Formula, Case, Theory, Volume [Å³/atom], lab value
beta-LaSc3B4O12, -1% [1-100] uniaxial strain, DFT-PBEsol, 11, unstrained LaSc3B4O12 (Cc): volume 11.10 Å³/atom (diffraction)